Simulation summary

When cubic MoFe4Au (#216) is calculated with MACE-MPA-0 (machine-learned potential), the average volume per atom is 12.8 Å³ per atom.
We ran DFT-PBEsol on cubic YNi4Cd (#216) (-0.5% biaxial strain in the (001) plane) and found that its average volume per atom is 13.8 Å³ per atom.
We ran hybrid DFT (HSE06) on rhombohedral GaCoF6 (#148) (+0.75% uniaxial strain along [0001]) and found that its largest on-site spin moment is 3.344 μ_B.
We ran r2SCAN+D3(BJ) on orthorhombic Ga2O3 (gallium oxide) (#62) (+2.25% uniaxial strain along [100], other dimensions held) and found that its average nearest-neighbor distance is 1.877 Å, its shortest bond length from Ga to its first coordination sphere is 1.854 Å and its maximum first-shell bond length around gallium is 1.988 Å.
As measured, unstrained Ru (P63/mmc) has a volume of 13.55 Å³/atom (diffraction). We ran EAM (force field) on hcp Ru (P63/mmc) (+1.5% uniaxial strain along [11-20]) and found that its average volume per atom is 13.9 Å³ per atom.
When rhombohedral Zn2Cd3S3Te2 (#160) is calculated with hybrid DFT (HSE06), the computed energy gap is 0.74 eV.
We ran vdW-DF3-opt2 on cubic CaGeTe2 (#227) and found that its average volume per atom is 29.5 Å³ per atom.
When cubic RuPtP (#216) (+1% biaxial strain in the (110) plane) is calculated with LAK, the computed energy gap is 0.00 eV.
When orthorhombic GaSc2N3 (#63) (Cmcm order with 22% unlike pairs) is calculated with PET-MAD-S 1.6 (machine-learned potential), the energy relative to the ordered Amm2 structure is -14.71 meV per atom.
We ran DFT-PBEsol on Li6AsBi (P-6m2) (remark: doubtful: the gap is so narrow that the bands may be inverted) and found that its electron effective mass m* is 0.28 mₑ.
We ran DFT-PBEsol on orthorhombic TiNbMo3Al3 (#25) and found that its average volume per atom is 15.5 Å³ per atom.
When KNaTa2O6 (Amm2) (+3% biaxial strain in the (001) plane) is calculated with HSE06@PBE, the computed energy gap is 3.82 eV.